DFT results

Q: What does the Bethe-Salpeter equation (on r2SCAN's bands, from HSE06's gap) give for K2O3Ti (Cmcm) (gap: HSE06)?
A: The energy of the lowest optically active exciton (with Eg from HSE06) is 3.54 eV.

Task: estimate the DFT (r2SCAN) result for URh2B2C (I4/mmm).
Answer: D_calc 10.73 g/cm^3, formation energy ΔEcp relative to the most competing phases -21 meV atom⁻¹, energy of cohesion 6.62 eV per atom and Fermi-level density of states 0.27 per eV per atom

Task: estimate the r2SCAN+U result for Ba2MnO6Pu (Fm-3m).
Answer: computed bandgap 0.43 eV

Measurements on Te3Cl2 (P21/c) find a volume of 30.26 Å³/atom (diffraction).
Task: estimate the r2SCAN+D4 result for Te3Cl2 (P21/c).
Answer: V/N 34.4 Å3/atom

Task: estimate the r2SCAN+rVV10 result for cubic antiperovskite Ca3OPb.
Answer: shear modulus 52.1 GPa and elastic modulus (E) 121 GPa

Task: estimate the r2SCANh result for AsMn2TeTl (I4mm).
Answer: max. atomic moment 4.22 Bohr magnetons, volume magnetization μ0M 0.00 T and energy by which FM order is favored over the best competing order -303 meV per magnetic atom

Q: What does DFT (r2SCAN) give for Br2FeI (C2/c)?
A: The max. atomic moment is 3.75 Bohr magnetons, the volume magnetization μ0M is 0.00 T and the energy by which FM order is favored over the best competing order is -157 meV per magnetic atom.

Task: estimate the DFT (r2SCAN) result for AsMnY (P4/nmm).
Answer: V/N 19.5 Å3/atom

Task: estimate the DFT (r2SCAN) result for As2BLi3Se8 (P1).
Answer: ΔHf -0.46 eV per atom

Task: estimate the DFT (r2SCAN) result for FeNi4Y (P-6m2).
Answer: ΔHf -0.23 eV per atom

Task: estimate the r2SCAN+rVV10 result for AlHSe (P2_1/m).
Answer: formation energy ΔEcp relative to the most competing phases 0 meV atom⁻¹

Task: estimate the r2SCAN+rVV10 result for Ni4O8Rb (C2/m).
Answer: V/N 13.9 Å3/atom

In experiments on Li3SbO4 (P2/c), the volume is 9.49 Å³/atom (293 K, diffraction).
Q: What does DFT (r2SCAN) give for Li3SbO4 (C2/c)?
A: The V/N is 9.5 Å3/atom.

Q: What does DFT (r2SCAN) give for InLiSe4Zn2 (I-4)?
A: The computed minimum vertical gap between the valence and conduction bands is 1.76 eV.

Task: estimate the DFT (r2SCAN) result for HIrLaP (P4/nmm).
Answer: computed bandgap 0.00 eV

Task: estimate the DFT (PBE) result for F9RbZr2 (P321).
Answer: V/N 21.7 Å3/atom

Q: What does r2SCAN+D4 give for Pt5C2O2Cl10 (P1)?
A: The computed minimum vertical gap between the valence and conduction bands is 1.34 eV.

Q: What does DFT (r2SCAN) give for CrCs2FeS4 (Imm2)?
A: The ΔHf is -1.16 eV per atom.

Q: What does DFT (r2SCAN) give for BGd3Sb (Pm-3m)?
A: The K0 is 63 GPa.

Q: What does r2SCAN+rVV10 give for F6MgZr (P4_2/m)?
A: The ΔHf is -3.98 eV per atom.

Task: estimate the r2SCAN+D4 result for BBiO3 (R-3c).
Answer: ΔHf -2.00 eV per atom

Task: estimate the DFT (r2SCAN) result for Na2BeCoO4 (Pc).
Answer: maximum altermagnetic spin splitting 0.15 eV, average AM spin splitting 0.027 eV and energy of the lowest non-altermagnetic order relative to the lowest altermagnetic order 2.5 meV per magnetic atom

Q: What does DFT (r2SCAN) give for BaSr2Ca4Hg (P4/mmm)?
A: The D_calc is 3.16 g/cm^3, the formation energy ΔEcp relative to the most competing phases is 36 meV atom⁻¹, the energy of cohesion is 1.94 eV per atom and the Fermi-level density of states is 1.08 per eV per atom.

Task: estimate the DFT (r2SCAN) result for AsMn3Sb2 (C2/c).
Answer: magnetization M 1.85 μB per atom